DFT results

CsMo₃Te₆ (space group P-1), spin polarization neglected; r2SCAN+rVV10; average volume per atom 32.6 Å³/atom
α-quartz beryllium difluoride (space group P3₁21); HSE06 hybrid DFT; average volume per atom 11.6 Å³/atom [experiment: volume = 11.21 Å³/atom (100 K, diffraction)]
La₄O₇Pd (space group C2/m); r2SCAN meta-GGA; average volume per atom 15.5 Å³/atom [experiment: volume = 15.51 Å³/atom (diffraction)]
SrAg4As2 (space group R-3m); r2SCAN meta-GGA; average volume per atom 21.0 Å³/atom
RbTaSe3 (space group C2/m), no spin; r2SCAN+rVV10; average volume per atom 27.5 Å³/atom
yttrium oxide bromide (space group P4/nmm); vdW-DF3-opt2; average volume per atom 19.9 Å³/atom
Cd2AsP3 (space group Pc); r2SCAN+rVV10; average volume per atom 24.0 Å³/atom
LiMn₃O₄ (space group Immm); r2SCAN meta-GGA; average volume per atom 9.8 Å³/atom